First-principles data

| formula | symmetry | theory | calculated smallest direct gap [eV] | experiment |
|---|---|---|---|---|
| orthorhombic GaInS3 | Cmc21, orthorhombic | DD-r2SCANH | 3.417 | GaInS3 (P61): band gap = 2.73 eV (imaging spectroscopic ellipsometry) |